Crystal  Symmetry  System  Theory  Remark  Result  lab value
tetragonal AuKH3  I4/mmm  -  DFT (r2SCAN)  -  cell length a 5.828 angstrom; length of lattice vector c 8.450 angstrom; density ρ 5.534 g/cm3; mean nearest-neighbour distance 1.916 angstrom  -
monoclinic WPO4F  C2/c  +1% biaxial strain parallel to (001)  DFT (r2SCAN)  -  cell length a 7.115 angstrom; b 7.976 angstrom; length of lattice vector c 7.413 angstrom; density ρ 5.260 g/cm3; mean nearest-neighbour distance 1.666 angstrom; shortest bond length from W to its first coordination sphere 1.994 angstrom  -
Y6NiGe2  P-62m  -  DFT (r2SCAN)  -  cell length a 7.855 angstrom; length of lattice vector c 4.230 angstrom; density ρ 5.417 g/cm3; mean nearest-neighbour distance 3.009 angstrom; shortest bond length from Y to its first coordination sphere 2.911 angstrom; maximum distance from Y to its first-shell neighbors 3.486 angstrom  -
Pd2Au3AgIn3  P-62m  at 2.5 GPa  DFT (r2SCAN)  -  cell length a 7.872 angstrom; length of lattice vector c 2.988 angstrom; density ρ 13.01 g/cm3; mean nearest-neighbour distance 2.814 angstrom; shortest bond length from Ag to its first coordination sphere 2.780 angstrom; maximum distance from Ag to its first-shell neighbors 2.988 angstrom  -
hexagonal Pb3Ni2IrLa3  P-62m  -  DFT (r2SCAN)  -  cell length a 7.617 angstrom; length of lattice vector c 4.220 angstrom; density ρ 10.55 g/cm3; mean nearest-neighbour distance 2.951 angstrom; shortest bond length from Ir to its first coordination sphere 2.887 angstrom; maximum distance from Ir to its first-shell neighbors 3.114 angstrom  -
cubic silver thiophosphate (Ag3PS4)  P-43m  -  DFT (r2SCAN)  -  cell length a 5.579 angstrom; density ρ 4.617 g/cm3; mean nearest-neighbour distance 2.246 angstrom  -
tetragonal Ti2FeSi2  P4/mbm  -  DFT (PBEsol)  -  cell length a 5.997 angstrom; length of lattice vector c 3.781 angstrom; density ρ 5.074 g/cm3; mean nearest-neighbour distance 2.389 angstrom; shortest bond length from Ti to its first coordination sphere 2.500 angstrom; maximum distance from Ti to its first-shell neighbors 3.161 angstrom  -
NbSn2  Fddd  at 1 GPa  DFT (r2SCAN)  -  cell length a 5.670 angstrom; b 9.861 angstrom; length of lattice vector c 19.15 angstrom; density ρ 8.198 g/cm3; mean nearest-neighbour distance 2.885 angstrom; shortest bond length from Sn to its first coordination sphere 2.862 angstrom  NbSn2 (Fddd): a = 5.648, b = 9.86, c = 19.127 Å (diffraction, on the paper's own axes); NbSn2 (Fddd) at ambient pressure: density = 8.08 g/cm³
rhombohedral PbGaAlBr6  R3  -  r2SCAN+D3(BJ)  -  cell length a 6.847 angstrom; length of lattice vector c 22.26 angstrom; density ρ 4.318 g/cm3; mean nearest-neighbour distance 2.449 angstrom; shortest bond length from Al to its first coordination sphere 2.325 angstrom; maximum distance from Al to its first-shell neighbors 2.435 angstrom  -
monoclinic Pd2BaAs2  C2/m  at a pressure of 3 GPa  DFT (r2SCAN)  doubtful: a label or description may not fit the structure that was computed  cell length a 6.328 angstrom; b 6.323 angstrom; length of lattice vector c 10.74 angstrom  -
cubic TlWCl6  F-43m  -  DFT (r2SCAN)  -  cell length a 9.798 angstrom; density ρ 4.243 g/cm3; mean nearest-neighbour distance 2.470 angstrom  -
tetragonal Pd3Pt2Fe3  P-4m2  +1.5% biaxial strain parallel to (001)  DFT (PBEsol)  -  cell length a 3.849 angstrom; length of lattice vector c 7.488 angstrom; density ρ 13.13 g/cm3; mean nearest-neighbour distance 2.667 angstrom; shortest bond length from Pd to its first coordination sphere 2.650 angstrom; maximum distance from Pd to its first-shell neighbors 2.722 angstrom  -